{"compound": "Sb2Se3", "space_group": "Pnma", "system": "sheet, 1 layer", "method": "HSE06+D3(BJ)", "ionization potential (IP) [eV]": 5.57, "experiment": "Sb2Se3 (orthorhombic, Pbnm setting, Pnma): ionisation energy 5.13 eV ((100) face, XPS valence band edge and secondary electron cut-off)"}
{"compound": "In5GaTe2Se4", "space_group": "Cm, #8", "method": "HSE06@PBE", "calculated minimum direct band gap [eV]": 0.552}